Pb$_{3}$Sn$_{3}$S$_{2}$Se$_{4}$ (space group P$\bar{3}$m1), uniaxial [1$\bar{1}$00] strain of +1.5% / r²SCAN (remark: without LO-TO splitting) / top zone-centre optical mode: 226 cm-1
Mg$_{2}$Sc$_{6}$Fe$_{3}$Co (space group I4mm) / PET-OMat-S (machine-learned potential) / ΔH$_{f}$: -0.16 eV/atom
K2TeBr3Cl3 (space group Cm) / r²SCAN / ΔH$_{f}$: -1.36 eV/atom
WPt$_{5}$ (space group P$\bar{6}$2m), uniaxial [1$\bar{1}$00] strain of +1% / SevenNet-0 (machine-learned potential) / strain-induced change in total energy: 0.804 meV/atom / uniaxial stress (tension positive): 1.577 GPa
Ba$_{2}$In (space group I4/mcm) / HSE (remark: without LO-TO splitting) / top zone-centre optical mode: 86 cm-1
10H-zinc(II) sulfide / MACE-MPA-0 (machine-learned potential) / volume: 20.2 Å³ per atom [expt.: volume 19.76 Å³/atom (10-layer polytype, diffraction)]
CsRbSrTe$_{2}$O$_{8}$ (space group R3m) / TASK / effective mass of electrons: 0.68 m₀
Ba$_{4}$BiAsO$_{8}$ (space group Cmmm) / MACE-MPA-0 (machine-learned potential) / volume: 17.5 Å³ per atom
HfCuSn (space group P$\bar{6}$m2) / r2SCAN+rVV10+SOC / ΔH$_{f}$: -0.27 eV/atom
BeHgGeSe$_{4}$ (space group I$\bar{4}$) / PBEsol+D3(BJ) (remark: doubtful: it includes the strain energy of another functional's geometry) / ΔH$_{f}$: -0.32 eV/atom
Mg$_{3}$RuNi$_{2}$In$_{3}$ (space group P$\bar{6}$2m) / MACE-MPA-0 (machine-learned potential) / volume: 17.8 Å³ per atom
Tl2PbCl4 (space group C2/m) / HSE / highest phonon frequency at q = 0 for the cell used in the calculation: 196.0 cm-1
AlBN$_{2}$ (space group Cm), (010) biaxial strain, ε = -0.5% / rev-vdW-DF2 / strain-induced change in total energy: 0.709 meV/atom / average of the two in-plane principal stresses (tension taken as positive): -2.446 GPa
BaScLiSSe$_{2}$ (space group Cmcm), (100) biaxial strain, ε = +1% / r²SCAN / volume: 23.9 Å³ per atom
BeMgZn2S4 (space group P-42m) / r²SCAN / mass per unit volume: 3.210 g/cc / mean nearest-neighbour distance: 2.232 Å / cell parameter a: 5.361 Å / c-axis length: 5.261 Å / Zn–neighbour distance averaged over the 4 closest atoms: 2.341 Å / Mg–neighbour distance averaged over the 4 closest atoms: 2.409 Å
Hf$_{2}$RhAu$_{3}$ (space group P4mm) / LDA / ΔH$_{f}$: -0.73 eV/atom
SrCrO4 (space group I41/amd) / r²SCAN (remark: doubtful) / direction-averaged hole mass m$_{h}$ (harmonic mean): 5.042 m₀
Na$_{2}$TeCl$_{4}$I$_{2}$ (space group I4/m) / DD-r2SCANH / theoretical E$_{g}$: 1.87 eV
CaZnVO$_{4}$ (space group Imma) / SOGGA / ΔH$_{f}$: -2.20 eV/atom
ordered Pt$_{4}$CuZn$_{0.5}$Hg$_{0.5}$ (space group I4/mmm) / MACE-MPA-0 (machine-learned potential) / lowest Γ-point phonon frequency excluding acoustic modes (imaginary reported as negative): 46.83 cm-1
YZrTaO6 (space group P42nm) / ωB97X / theoretical E$_{g}$: 10.20 eV
ordered Ge$_{0.625}$Si$_{0.375}$ (space group R3m) / GFN1-xTB (tight binding) (remark: without LO-TO splitting) / top zone-centre optical mode: 330 cm-1
CaNiSi$_{3}$ (space group I4mm) / MS0 / DOS within ~0.2 eV of E$_{F}$: 0.284 states/eV per atom
MnPd$_{2}$In (space group Fm$\bar{3}$m), under an applied pressure of 10 GPa / HSE / theoretical E$_{g}$: 0.00 eV
Sn$_{2}$PbSi$_{5}$ (space group P$\bar{4}$2m) / SevenNet-0 (machine-learned potential) / volume: 26.5 Å³ per atom
ordered Zn$_{0.8}$Hg$_{0.2}$O (space group I4/m) / HSE / volume: 10.7 Å³ per atom
Ti$_{2}$N$_{2}$O (space group I4/mmm) / PET-MAD-S 1.6 (machine-learned potential) / lowest Γ-point phonon frequency excluding acoustic modes (imaginary reported as negative): 197.7 cm-1 / directionally averaged lattice thermal conductivity κ$_{L}$ at 300 K: 24.33 W/mK / κ$_{L}$ perpendicular to c at 300 K: 24.69 W/mK / κ$_{ph}$ ∥ c at 300 K: 23.61 W/mK / Tr(κ$_{L}$)/3 at 300 K with zero isotopic mass variance: 24.52 W/mK
CaIn$_{4}$Sb$_{2}$ (space group C2/m) / vdW-DF3-opt2 / DOS within ~0.4 eV of E$_{F}$: 0.489 states/eV per atom
MgAg$_{2}$SiS$_{4}$ (space group I$\bar{4}$2m), under an applied pressure of 4 GPa / RS-DDH+SOC / theoretical direct gap E$_{g}$,dir: 3.124 eV
MoGeO$_{2}$ (space group R$\bar{3}$m), uniaxial [11$\bar{2}$0] strain of -3% / PBEsol+DMFT / largest screened d-shell local moment in the paramagnetic phase: 0.116 Bohr magnetons / largest unscreened (instantaneous) d-shell local moment: 1.628 Bohr magnetons / mass enhancement m*/m: 1.123
WAlS$_{4}$ (space group Cmmm), [100], [001] shear strain component = +5.4% / MACE-MPA-0 (machine-learned potential) / lowest Γ-point phonon frequency excluding acoustic modes (imaginary reported as negative): -111.5 cm-1
YCdInO4 (space group R3m) / r²SCAN / effective mass of electrons: 0.24 m₀